Benchmark for CdC2H3PO3·H2O (Pmn21)

Volume
- expt.: 11.08 Å³/atom (100 K, diffraction)
- calculated, r²SCAN+rVV10: 9.96 Å³/atom